Simulation summary

In experiments on Li2HfTeO6 (R3), the band gap is 3.98 eV (powder). Calculations on Li₂HfTeO₆ (space group R3) with DFT-HSE06 yield a calculated energy band gap of 5.06 eV. With DFT-r2SCAN, we obtain for GaMo₃N₅ (space group Cm) a mean atomic volume of 10.6 Å³/atom.